DFT results

Calculations on a selenium atom occupying a chlorine lattice site in monoclinic KO3Cl (P2_1/m, #11) (1 of 8 replaced) with r2SCAN yield a calculated widest gap near the Fermi level of 4.593 eV and a calculated gap between filled and empty levels of 1.271 eV. When undoped KO3Cl (P21/m) is measured, the band gap is 8.0 eV (reflection and photoemission yield spectra). With HSE06, we obtain for a neutral Br-on-Cl antisite in Na6O2BrCl (Fm-3m) (40-atom cell) a calculated widest gap near the Fermi level of 3.536 eV and a calculated gap between filled and empty levels of 3.536 eV. Calculations on VOCl (vanadium(III) oxychloride) (Pmmn, #59) (with +1.5% equibiaxial strain applied parallel to (001)) with r2SCAN+D3(BJ)-ATM yield a calculated widest gap near the Fermi level of 0.232 eV and a calculated gap between filled and empty levels of 0.232 eV. In the lab, unstrained VOCl (Pmmn) shows a band gap of 2.0 eV. With optB88-vdW, we obtain for a neutral oxygen monovacancy (site 3 of 4) in ordered ScTa0.5Nb0.5O4 (P2, #3) (cell size N_atoms = 24) a calculated widest gap near the Fermi level of 2.839 eV and a calculated gap between filled and empty levels of 0.617 eV.